[r2SCAN+SOC] pentatantalum trisilicide (space group #69): density of states within about 0.4 eV of the Fermi level = 0.335 states/eV per atom
[HSEsol] HfZrCN (space group #119): density of states within about 0.4 eV of the Fermi level = 0.200 states/eV per atom
[LDA] CaZn4Si3 (space group #123), neutral point defect Si_{i}, 32-atom cell: density of states within about 0.4 eV of the Fermi level = 0.234 states/eV per atom
[r2SCAN+D3(BJ)-ATM] ZrPd2Si2 (space group #36), neutral point defect V_{Zr}, 30-atom cell: density of states within about 0.4 eV of the Fermi level = 0.403 states/eV per atom
[HSE06] Pt5SnSb (space group #123), neutral point defect V_{Pt} (12-fold site), 28-atom cell: density of states within about 0.4 eV of the Fermi level = 0.267 states/eV per atom
[LDA] In2BiSb (space group #99): density of states within about 0.4 eV of the Fermi level = 0.345 states/eV per atom
[OFR2] ordered NiSi0.875Ge0.125 (space group #146): density of states within about 0.4 eV of the Fermi level = 0.363 states/eV per atom
[HISS] MoCoGe4 (space group #26): density of states within about 0.4 eV of the Fermi level = 0.245 states/eV per atom
[PBEsol] ScNi4Zn (space group F-43m), neutral Zn-on-Ni antisite, 24-atom cell: density of states within about 0.4 eV of the Fermi level = 0.699 states/eV per atom
[LDA] CoPd (space group #187): density of states within about 0.4 eV of the Fermi level = 1.133 states/eV per atom, spin polarisation near the Fermi level = -70.98 %, largest spin moment on one atom = 1.863 μB, magnetocrystalline anisotropy (positive for an easy axis) = 0.145 meV/atom, magnetocrystalline anisotropy per volume (positive for an easy axis) = 1.827 MJ/m³, orbital moment of the most magnetic element = 0.107 μB; vs experiment: Co0.5Pd0.5 (alloy, Fm-3m): ordered moment = 1.97 μB (for Co, magnetic diffuse neutron scattering)
[r2SCAN-L] Sc3SbSe2 (space group #15): density of states within about 0.4 eV of the Fermi level = 0.597 states/eV per atom
[r2SCAN] WPd12Sn3 (space group #123), point defect Pt_{Pd} (site 3 of 5), 8.33% Pt: density of states within about 0.4 eV of the Fermi level = 0.495 states/eV per atom